Computed values

HSE run on ordered Ta0.5Nb0.5AsP (space group P-1, no. 2) finished: mean atomic volume = 17 Å³/atom
r²SCAN run on WZr3Se4Te4 (space group P3m1), on the lattice of WMo3Se4Te4 finished: calculated band gap = 0.0 eV
r²SCAN run on ZrRhSb (space group F-43m) finished: mean atomic volume = 21 Å³/atom
GGA-PBEsol run on PtGe2 (platinum digermanide) (space group Pnnm, no. 58), biaxially strained by +2% in the (001) plane finished: average DOS within approximately ±0.2 eV of the Fermi level = 0.371 states/eV per atom, average in-plane normal stress (+ tensile, − compressive) = 5.392 GPa
GGA-PBEsol run on Cd2BaCs2Se4 (space group C2/m, no. 12), under uniaxial strain of +3.6% in the [100] direction finished: strain energy per atom = 5.239 meV/atom, uniaxial stress σ (positive in tension) = 1.320 GPa
GGA-PBEsol run on CuCs5O2Te (space group P4/mmm, no. 123), 1.5 GPa (remark: doubtful) finished: average high-frequency dielectric constant = 4.020, directionally averaged long-wavelength refractive index = 2.005
GGA-PBEsol run on BaSrLi (space group I4mm) finished: average DOS within approximately ±0.2 eV of the Fermi level = 1.258 states/eV per atom, isotropic shear modulus μ (Hill approximation) = 7.24 GPa, E_VRH = 17.78 GPa, C11 = 17.42 GPa, C12 = 6.67 GPa, C13 = 7.59 GPa
r2SCAN+SOC run on ScPt2Zn (space group I4/mmm), -0.75% uniaxial strain along [100] finished: mean atomic volume = 16 Å³/atom
GGA-PBEsol run on ordered Ga0.25Al0.75P0.5Sb0.5 (space group P-4m2, no. 115) (remark: doubtful) finished: static dielectric constant ε_0 = 13
r²SCAN run on BeHg2SSe2 (space group P3m1, no. 156) finished: density = 6.932 g/cm^3, ⟨d_NN⟩ = 2.389 Å, unit-cell parameter a = 4.006 Å, c-axis lattice parameter = 20.69 Å, average distance from the Be site to its 4 nearest neighbors = 2.328 Å
PET-MAD-S 1.6 (machine-learned potential) run on In2NAs (space group P3m1), +3% biaxial strain in the (10-10) plane finished: strain energy per atom = 16.42 meV/atom, average in-plane normal stress (+ tensile, − compressive) = 4.012 GPa
BEEF-vdW run on La3Y2Si2O12 (space group C2/m) (remark: doubtful: it includes the strain energy of another functional's geometry) finished: E_f = -3.2 eV atom⁻¹
r²SCAN run on Al2RuW (space group I4/mmm, no. 139) finished: ρ_0λ within the basal plane = 7.111 10⁻¹⁶ Ω m², ρλ figure of merit for c-axis transport = 7.491 10⁻¹⁶ Ω m²
LDA run on InAgPdCo (space group Pmmm, no. 47), [001], [010] shear strain component = +1.5% (remark: doubtful: it relaxed to a cell whose proportions differ from the given one's by over 8%) finished: average DOS within approximately ±0.2 eV of the Fermi level = 0.927 states/eV per atom, Fermi velocity averaged over the Fermi surface = 2.196 10⁵ m/s, electron spin polarization in an energy window around E_F = -71.33 %, largest atomic spin magnetic moment = 0.921 μB, strain energy per atom = 0.600 meV/atom, stress in shear = 0.859 GPa
PET-OMat-S (machine-learned potential) run on CrB-type yttrium monosilicide, [100] axis strained by +1.6%, remaining dimensions unchanged (remark: without LO-TO splitting) finished: highest Γ-point phonon frequency = 330 1/cm
AM05 run on B8 barium oxide (remark: without LO-TO splitting) finished: highest Γ-point phonon frequency = 426 1/cm [expt.: BaO (Fm-3m): highest zone-centre phonon = 146 cm⁻¹ (infrared TO mode)]